Simulation summary

lithium oxide (Li$_2$O$_2$) (space group Pnnm, no. 58)
functional: DFT-HSE06
calculated least direct gap: 5.78 eV
experiment: Li2O2 (P63/mmc): optical gap = 3.0 eV (powder, 295 K, UV/Vis diffuse reflectance)

zinc iron oxide (ZnFeO$_3$) (space group P$\bar{1}$, no. 2)
functional: r2SCAN+U
calculated least direct gap: 0.74 eV

Fe2AsF3 (space group P-1)
functional: r2SCAN+U
calculated least direct gap: 1.06 eV

calcium zinc hydride (Ca$_2$ZnH$_6$) (space group Fm$\bar{3}$m, no. 225)
functional: DFT-HSE06
calculated least direct gap: 1.63 eV

cesium copper telluride (CsCuTe) (space group P6$_3$/mmc, no. 194)
functional: DFT-HSE06
calculated least direct gap: 1.53 eV
density: 5.24 g/cm³

(H$_3$PO)(PI$_3$) (space group P1, no. 1)
functional: DFT-HSE06
calculated least direct gap: 2.71 eV

Rb(ClO4)Ne (space group Cmcm)
functional: DFT-HSE06
calculated least direct gap: 7.54 eV

rubidium gold germanide (Rb$_3$AuGe$_4$) (space group Pmmn, no. 59)
functional: DFT-HSE06
calculated least direct gap: 1.52 eV

Zr$_4$I$_5$Br$_3$ (space group Pm, no. 6)
functional: HSEsol
calculated least direct gap: 0.88 eV
density: 5.67 g/cm³
energy above competing phases: 26 meV/atom

Cs$_2$InSbI$_6$ (space group Fm$\bar{3}$m, no. 225)
functional: DFT-HSE06
calculated least direct gap: 0.14 eV

KFePO4 (space group I-4)
functional: DFT-HSE06
calculated least direct gap: 4.01 eV

cesium mercury telluride (Cs$_2$Hg$_6$Te$_7$) (space group P4$_2$nm, no. 102)
functional: DFT-HSE06
calculated least direct gap: 0.85 eV